DFT results

compound, symmetry, case, method, remark, result, experiment
ZnAl2O4 spinel, Fd-3m, "neutral Al-on-Zn antisite, 28-atom cell", RPBE, -, theoretical largest energy gap near the Fermi level 3.858 eV; theoretical energy gap between occupied and unoccupied states 0.000 eV, -
rosiaite-type PbSb₂O₆, -, "neutral Sb vacancy, calculated in a cell of 27 atoms", PBEsol0, -, theoretical largest energy gap near the Fermi level 1.516 eV; theoretical energy gap between occupied and unoccupied states 0.000 eV, "PbSb2O6 (P-31m): optical gap = 3.54 eV (taking the edge as indirect, at an unstated temperature, by diffuse reflectance, on a powder)"
GeSiO4, C2221, "neutral O vacancy (site 1 of 2), 24-atom cell", HSE06@PBE, -, theoretical largest energy gap near the Fermi level 5.746 eV; theoretical energy gap between occupied and unoccupied states 5.746 eV, -
B-Ta₂O₅, C2/c, "N on the O site (site 1 of 3), 5% N substitution", r2SCAN, -, theoretical largest energy gap near the Fermi level 1.816 eV; theoretical energy gap between occupied and unoccupied states 0.862 eV, undoped Ta2O5 (phase not stated): band gap = 4.2 eV (300 K)
orthorhombic Ba₃AlAs₃, Cmce, "neutral As on the Al site, calculated in a cell of 28 atoms", PBEsol+D3, -, theoretical largest energy gap near the Fermi level 0.463 eV; theoretical energy gap between occupied and unoccupied states 0.463 eV, -
orthorhombic TiSiO₄, Cmmm, "Nb on the Ti site, 1-in-4 replacement", PBE, -, theoretical largest energy gap near the Fermi level 0.977 eV; theoretical energy gap between occupied and unoccupied states 0.000 eV, -
ZnIn2S4, I41/amd, "neutral Zn-on-In antisite, 28-atom cell", PBE+D3(BJ), "doubtful: the moment doesn't fit the electron count, so bands are partly filled on this k-mesh", theoretical largest energy gap near the Fermi level 1.221 eV; theoretical energy gap between occupied and unoccupied states 0.000 eV, undoped ZnIn2S4 (phase not stated): band gap = 2.2 eV
BaPbTi2O6, P4mm, "neutral Ti vacancy, 30-atom cell", HSE06, doubtful, theoretical largest energy gap near the Fermi level 1.397 eV, -
SnGeO2, P4/nmm, "neutral Sn-on-Ge antisite, 32-atom cell", LDA, -, theoretical largest energy gap near the Fermi level 0.360 eV; theoretical energy gap between occupied and unoccupied states 0.360 eV, -
rhombohedral ordered InSe₀.₅S₀.₅, R3m, "Te on the Se site, 1-in-7 replacement", HSE06@PBE, -, theoretical largest energy gap near the Fermi level 1.070 eV; theoretical energy gap between occupied and unoccupied states 1.070 eV, -
GaAl3N4, P-43m, "neutral Ga-on-Al antisite, 32-atom cell", HSE06@PBE, -, theoretical largest energy gap near the Fermi level 4.632 eV; theoretical energy gap between occupied and unoccupied states 4.632 eV, "GaAl3N4 (alloy, P63mc): band gap = 5.2 eV (film, doped, 295 K, photoluminescence)"
Hf3ZrS6Se2, Cm, -, HSE06@PBE, -, theoretical largest energy gap near the Fermi level 1.277 eV; theoretical energy gap between occupied and unoccupied states 1.277 eV, -
hexagonal Na₃Bi, P6₃/mmc, -, HSE06, -, theoretical largest energy gap near the Fermi level 0.237 eV; theoretical energy gap between occupied and unoccupied states 0.237 eV, "Na3Bi (P63/mmc): band gap = 0.36 eV (film, 1 layer, 5 K, scanning tunnelling spectroscopy)"
Zr3SiO8, P-43m, -, HSE06@PBE, -, theoretical largest energy gap near the Fermi level 5.912 eV; theoretical energy gap between occupied and unoccupied states 5.912 eV, -
tetragonal Sc₂AlN₃, I4/mmm, "neutral Al on the Sc site, calculated in a cell of 30 atoms", LDA, -, theoretical largest energy gap near the Fermi level 0.368 eV; theoretical energy gap between occupied and unoccupied states 0.368 eV, -
triclinic ordered GaSe₀.₆₂₅S₀.₃₇₅, P1, -, LDA, -, theoretical largest energy gap near the Fermi level 0.862 eV; theoretical energy gap between occupied and unoccupied states 0.862 eV, -
tetragonal ordered AlAs₀.₅Sb₀.₅, P-4m2, "neutral Sb on the As site, calculated in a cell of 32 atoms", HSE06@PBE, -, theoretical largest energy gap near the Fermi level 1.365 eV; theoretical energy gap between occupied and unoccupied states 1.365 eV, -
monoclinic HgZn₅Se₆, Pm, "neutral Se vacancy (site 3 of 6), calculated in a cell of 24 atoms", LDA, -, theoretical largest energy gap near the Fermi level 0.737 eV; theoretical energy gap between occupied and unoccupied states 0.737 eV, -
trigonal CdMgZn₂S₄, P3m1, -, HSE06, -, theoretical largest energy gap near the Fermi level 2.869 eV; theoretical energy gap between occupied and unoccupied states 2.869 eV, -
TiSnS4, I-4, "neutral Sn vacancy, 30-atom cell", r2SCAN, -, theoretical largest energy gap near the Fermi level 0.945 eV; theoretical energy gap between occupied and unoccupied states 0.945 eV, -
Hf2Sn2S7Te, Cm, "Zr substituting for Hf, 1 in 4", PBE0, -, theoretical largest energy gap near the Fermi level 1.270 eV; theoretical energy gap between occupied and unoccupied states 1.270 eV, -
monoclinic ordered Ge₀.₁₂₅Si₀.₈₇₅, Pm, "P on the Si site (site 7 of 7), 1-in-28 replacement", PBE, -, theoretical largest energy gap near the Fermi level 0.377 eV; theoretical energy gap between occupied and unoccupied states 0.000 eV, -
Zn3InAlO6, R3m, "Tl substituting for Zn (site 1 of 3), 1 in 12", PBEsol+D3(BJ), -, theoretical largest energy gap near the Fermi level 0.761 eV; theoretical energy gap between occupied and unoccupied states 0.000 eV, -
willemite-II Si₃N₄, I-43d, -, PW91, -, theoretical largest energy gap near the Fermi level 4.150 eV; theoretical energy gap between occupied and unoccupied states 4.150 eV, Si3N4 (amorphous): band gap = 5.0 eV (approximate value)
layered hexagonal AlN, -, "neutral N vacancy, calculated in a cell of 48 atoms", PBE, -, theoretical largest energy gap near the Fermi level 2.428 eV; theoretical energy gap between occupied and unoccupied states 0.000 eV, "undoped AlN (2H, P63mc): band gap = 6.2 eV (300 K)"
tetragonal MgCl₂, P4₂/mnm, "neutral Mg self-interstitial, (001)-oriented, in-plane biaxial strain of -1%, supercell size 24 atoms", HSE06@PBE, -, theoretical largest energy gap near the Fermi level 3.030 eV; theoretical energy gap between occupied and unoccupied states 2.533 eV, undoped MgCl2 (R-3m): band gap = 9.2 eV
orthorhombic Cs₂P₃, Fmmm, "Sr on the Cs site (10-fold site), 25% Sr substitution", PBE0, "doubtful: the moment doesn't fit the electron count, so bands are partly filled on this k-mesh", theoretical largest energy gap near the Fermi level 0.539 eV; theoretical energy gap between occupied and unoccupied states 0.000 eV; net magnetic moment of the simulation cell (spin only) 0.750 μB; largest atomic spin magnetic moment 0.063 μB, -
trigonal Ga₅AlP₆, P3m1, -, HSEsol, -, theoretical largest energy gap near the Fermi level 2.103 eV; theoretical energy gap between occupied and unoccupied states 2.103 eV, -
orthorhombic MgSiN₂, -, "Al on the Si site, 25% Al substitution", r2SCAN, -, theoretical largest energy gap near the Fermi level 4.299 eV; theoretical energy gap between occupied and unoccupied states 0.000 eV, undoped MgSiN2 (Pna21): band gap = 5.6 eV (X-ray emission and absorption)
monoclinic ordered Ge₀.₀₆₂₅Si₀.₉₃₇₅, Cm, "In on the Si site (site 3 of 15), 1-in-45 replacement", WC, -, theoretical largest energy gap near the Fermi level 0.221 eV; theoretical energy gap between occupied and unoccupied states 0.000 eV, -
MgZn2O3, Imm2, "neutral Zn-on-Mg antisite, under +1% of biaxial strain in the (100) plane ({110} on the underlying cubic axes), 30-atom cell", HSE06@PBE, -, theoretical largest energy gap near the Fermi level 3.016 eV; theoretical energy gap between occupied and unoccupied states 3.016 eV, "MgZn2O3 (alloy, P63mc): band gap = 3.99 eV (film, optical transmission)"
trigonal WSSe, P-3m1, "P on the Se site, 12.5% P substitution", r2SCAN+rVV10, -, theoretical largest energy gap near the Fermi level 0.684 eV; theoretical energy gap between occupied and unoccupied states 0.000 eV, "WSSe (P3m1): optical gap = 1.89 eV (film, 1 layer, 4 K, reflectance contrast and photoluminescence)"